crystal & space group & system & experiment & method & remark & result \\
\hline
Cs2 Te3 & Immm & - & - & DFT-HSE06 & - & calculated minimum direct band gap 1.34 eV \\
Ba1 Se6 Th2 & Immm & - & - & r²SCAN+rVV10 & - & lowest intraband plasma frequency over all polarization directions 0.73 eV; maximum directional plasma frequency ω$_{p}$,max 6.61 eV; rms Fermi velocity 10.99 10⁵ m/s; ρλ figure of merit 38.2 10⁻¹⁶ Ω m²; best-axis resistivity scaling figure of merit ρ$_{0}$ × λ 13.8 10⁻¹⁶ Ω m²; worst-axis ρλ product 387.1 10⁻¹⁶ Ω m² \\
F5 Sb1 Sr1 & Pbcm & - & - & r²SCAN+rVV10 & - & calculated bandgap 5.22 eV \\
H6 Ir1 Zr1 & F$\bar{4}$3m & - & - & DFT-r2SCAN & the magnetic order is undecided & net spin moment 0.02 μ_B/atom \\
MgHfSb & I4/mmm & - & - & DFT-r2SCAN & - & current spin polarisation (positive for majority spin) 0.0 %; lowest intraband plasma frequency over all polarization directions 1.26 eV; maximum directional plasma frequency ω$_{p}$,max 5.45 eV; ρλ figure of merit 17.5 10⁻¹⁶ Ω m²; best-axis resistivity scaling figure of merit ρ$_{0}$ × λ 12.1 10⁻¹⁶ Ω m²; worst-axis ρλ product 190.8 10⁻¹⁶ Ω m² \\
Ba1 Ca1 N1 Na3 & P3m1 & - & - & phonons alone in r²SCAN, at 300 K & - & electronic mean free path ℓ at T = 300 K calculated with r²SCAN 22.4 nm \\
Si7PH7 & P1 & - & - & r²SCAN+rVV10 & - & E$_{f}$ 0.02 eV/atom \\
Cs2TiO3 & Cmce & - & - & r²SCAN+rVV10 & - & net spin moment 0.00 μ_B/atom \\
Lu1 O8 P2 Rb3 & P$\bar{3}$ & - & - & DFT-r2SCAN & without LO-TO splitting & top zone-centre optical mode 1134 cm^-1 \\
Zn2Si2O3(PO4)2 & C2 & - & - & DFT-r2SCAN & - & atomic volume 14.3 Å3/atom \\
Nb1 Sb1 & P$\bar{6}$m2 & - & - & DFT-r2SCAN & - & E$_{f}$ -0.23 eV/atom \\
La2 Li1 O6 V1 & P2$_{1}$/c & - & - & DFT-r2SCAN & - & mass density 6.13 g/cm3; E$_{hull}$ (compound itself excluded from the hull) 53 meV per atom; cohesive energy 6.31 eV/atom \\
ordered In$_{1.5}$Al$_{0.5}$Se$_{2.5}$S$_{0.5}$ & Pm & - & - & r²SCAN+rVV10 & - & net spin moment 0.00 μ_B/atom \\
Ca1 Rh1 Si1 & Pnma & - & - & DFT-r2SCAN & - & E$_{f}$ -0.85 eV/atom \\
Er1 O6 Sc3 & R3 & - & - & DFT-HSE06 & 4f levels left out & calculated minimum direct band gap 6.27 eV \\
Ba1 Bi2 Li2 & I4/mmm & wavelength: 633, thickness: 10 & - & DFT-r2SCAN & - & smallest principal plasma frequency ħω_p 1.21 eV; width of the transparency window above the lowest plasmon 0.12 eV; reflectance at 633 nm 33 %; plasmonic figure of merit −ε′/ε″ at 633 nm 0.00; CIELAB lightness 53; a* (CIE 1976 L*a*b*) 13 \\
B2 Ba1 C2 & I4/mcm & - & - & DFT-r2SCAN & - & E$_{f}$ -0.30 eV/atom \\
half-Heusler YNiBi & F-43m & compare: mixture & - & DFT-PBE & - & E$_{g}$ (PBE) 0.21 eV \\
CaLaAlO4 & I4mm & - & - & PBEsol, quasi-harmonic to first order & - & average linear thermal expansion coefficient at 300 K (PBEsol) 11.9 ×10⁻⁶ K⁻¹; mean linear CTE (300–1000 K, PBEsol) 13.4 ×10⁻⁶ K⁻¹; PBEsol Grüneisen parameter γ at 300 K 2.12 \\
Al2 C1 F2 & P$\bar{3}$m1 & - & - & r²SCAN+D4 & - & atomic volume 13.0 Å3/atom \\
C14 MoBe2 & P63/mmc & - & - & DFT-r2SCAN & - & atomic volume 10.4 Å3/atom \\
Cu1 K1 O1 & I4/mmm & - & - & DFT-HSE06 & - & E$_{f}$ -1.02 eV/atom \\
W2Re2Al11 & P-1 & - & - & r²SCAN, from the Fermi surface & - & mean free-carrier plasma frequency ω$_{pl}$ 1.91 eV \\
half-Heusler TiIrAs & - & - & - & r²SCAN+rVV10 & - & mass density 10.27 g/cm3; E$_{hull}$ (compound itself excluded from the hull) -59 meV per atom; cohesive energy 6.14 eV/atom \\
Au1 Tc1 Zn2 & P4/mmm & - & - & DFT-r2SCAN & - & mass density 11.95 g/cm3; E$_{hull}$ (compound itself excluded from the hull) 152 meV per atom; cohesive energy 3.17 eV/atom; density of states at the Fermi energy 0.41 per eV per atom \\
PbS & Cmcm & - & PbS (Fm-3m): refractive index 3.91 (average index) & PBEsol, of the electrons alone, at long wavelengths & - & refr. index 3.944; optical anisotropy Δn 0.803 \\
Ge1 I2 & P6$_{3}$/mmc & - & Ge1 I2 (P-6m2): volume 32.94 Å³/atom (diffraction) & r²SCAN+D4 & - & atomic volume 36.2 Å3/atom \\
S2 Se1 Zr1 & P2$_{1}$/m & - & - & derived from perturbation theory for the dielectric response (r²SCAN) & - & in-plane optical anisotropy Δn 0.090 \\
Sc3PdC4 & Immm & - & - & r²SCAN, for the best-conducting or the mean polarisation & - & ħω_p of the lowest plasmon (most conductive polarisation or polarisation average) 12.64 eV \\
B3 In1 Mg2 & P$\bar{3}$m1 & - & - & a learned potential, on a structure that the potential relaxed and DFT didn't & - & volume after relaxation with a machine-learning interatomic potential instead of DFT 12.64 Å3/atom; formation energy from a machine-learning potential on its own relaxed structure without DFT relaxation -0.120 eV/atom; MLIP energy above competing phases (MLIP-relaxed structure, no DFT relaxation) 28 meV per atom \\
Bi1 Cl3 & P6$_{3}$/m & - & - & G0W0 with the Bethe-Salpeter equation (from r²SCAN) & - & lowest zero-momentum exciton energy E$_{X}$ (G0W0/BSE) 4.45 eV; calculated exciton binding energy included in the optical gap 0.40 eV \\
Cd1 I2 S3 Sb2 & C2/m & - & - & r²SCAN with spin-orbit coupling & - & r2SCAN spin splitting at the valence band maximum 0.000 meV; α$_{R}$ (VBM, r2SCAN) 0.00 eV Å; conduction-band-edge spin splitting calculated with r²SCAN 0.000 meV; r2SCAN Rashba coefficient α$_{R}$ at the CBM 0.00 eV Å; valley splitting energy at the top of the valence band with the r2SCAN meta-GGA 0.000 meV \\